Simulation summary

When AsF5 (P63/mmc) at ambient pressure is measured, the volume is 15.42 Å³/atom (diffraction). AsF5 [I4/m, tetragonal] (at a pressure of 0.5 GPa) was studied in SevenNet-l3i5+D3(BJ) (machine-learned potential), where its volume equals 13.4 Å³/atom.

Within PBE+U, ZnMn3O7 [R-3, rhombohedral] is found to have a volume of 11.3 Å³/atom.

GeScInTe4 [Cccm] was studied in PBE, where its volume equals 30.4 Å³/atom.

Cd4S3Te [P3m1, trigonal] was studied in PET-MAD-S 1.6 (machine-learned potential), where its volume equals 27.5 Å³/atom.

Within PBE, Al2InGaO6 [R3] (+2% biaxial strain in the (0001) plane) is found to have a volume of 10.3 Å³/atom.

Experiment gives GaP (F-43m) a volume of 20.24 Å³/atom (diffraction). hexagonal GaP was studied in PBE, where its volume equals 20.8 Å³/atom.

Experimentally, unstrained YBa2Cu3O7 (Pmmm) has a volume of 13.24 Å³/atom (diffraction). Y-123 (YBa2Cu3O7) ((001)-plane biaxial strain: +1%) was studied in r²SCAN, where its volume equals 13.4 Å³/atom.

InGaPAs [R3m, rhombohedral] was studied in r²SCAN, where its volume equals 24.2 Å³/atom.

W3MoS8 [P-6m2, hexagonal] (ε_[0001] = +1.2%, uniaxial) was studied in GFN1-xTB (tight binding), where its volume equals 17.3 Å³/atom.

Within LDA, Sn4SeS3 [Pm-3m, cubic] is found to have a volume of 23.8 Å³/atom.

Within LDA, Pd2Zn3 [P4/mmm] is found to have a volume of 13.4 Å³/atom.

Within PBEsol, CuAl3 [C2/m] is found to have a volume of 14.8 Å³/atom.

Measurements on unstrained NiAl (Pm-3m) find a volume of 11.96 Å³/atom (diffraction). Within PBE, B2 NiAl [Pm-3m, cubic] (ε_[111] = +1%, uniaxial) is found to have a volume of 12.2 Å³/atom.

Within PET-OMAD-S (machine-learned potential), GeSiN2O [Cm] (+1.2% uniaxial strain along [001]) is found to have a volume of 12.9 Å³/atom.

Within PBEsol, FeCoPtNi [Pmm2] is found to have a volume of 11.9 Å³/atom.

Ge3Si7 [Cm] (+2.4% uniaxial strain along [100]) was studied in GFN1-xTB (tight binding), where its volume equals 22.9 Å³/atom.

Experimentally, unstrained CuGaSe2 (I-42d) has a volume of 21.76 Å³/atom (293 K, diffraction). Within PBEsol, chalcopyrite CuGaSe2 [I-42d, tetragonal] (ε_[110] = +3%, uniaxial) is found to have a volume of 21.8 Å³/atom.

Within LDA, NiClBr [R3m, rhombohedral] is found to have a volume of 19.9 Å³/atom.

Within MACE-MPA-0 (machine-learned potential), Sr3Ti2SnO9 [P4/mmm, tetragonal] (ε_[100] = -1.2%, uniaxial) is found to have a volume of 12.7 Å³/atom.

Experiment gives RbCuO (I4/mmm) a volume of 22.04 Å³/atom (diffraction). Within PBEsol, RbCuO [I4/mmm] is found to have a volume of 21.2 Å³/atom.

In the lab, SrFe2P4O14 (P-1) shows a volume of 12.15 Å³/atom (298 K, diffraction). Within PBEsol, SrFe2P4O14 [P-1, triclinic] (remark: not the ground state) is found to have a volume of 12.3 Å³/atom.

HfZr3Se8 [Pm, monoclinic] was studied in MACE-MPA-0 (machine-learned potential), where its volume equals 24.0 Å³/atom.

Cu2Co2AsSb [P4mm, tetragonal] was studied in PET-OMat-S (machine-learned potential), where its volume equals 14.4 Å³/atom.

Within r²SCAN, SnPbSi6 [R3m, rhombohedral] is found to have a volume of 23.8 Å³/atom.

Nb2CoInS2 [Pm] was studied in SevenNet-0 (machine-learned potential), where its volume equals 16.6 Å³/atom.

IrNi3Si4 [Pm] (-1.5% biaxial strain in the (010) plane) was studied in SevenNet-0 (machine-learned potential), where its volume equals 12.7 Å³/atom.

Within PBEsol, InB4Sb5 [Cm] is found to have a volume of 20.4 Å³/atom.

Within PBE+rVV10L, FeB-type TiSi is found to have a volume of 14.8 Å³/atom.

CoPtPdNi [Cmmm, orthorhombic] (ε_[001] = +0.5%, uniaxial) was studied in PBE, where its volume equals 13.5 Å³/atom.

HfVO4 [Cmmm, orthorhombic] was studied in SevenNet-0 (machine-learned potential), where its volume equals 11.5 Å³/atom.

Measurements on AgGaO2 (Pna21) find a volume of 13.59 Å³/atom (293 K, diffraction). AgGaO2 [R3m, rhombohedral] was studied in PW91, where its volume equals 14.1 Å³/atom.

InGa4YN6 [P3m1, trigonal] ((0001)-plane biaxial strain: -0.5%) was studied in PET-OMat-S (machine-learned potential), where its volume equals 13.4 Å³/atom.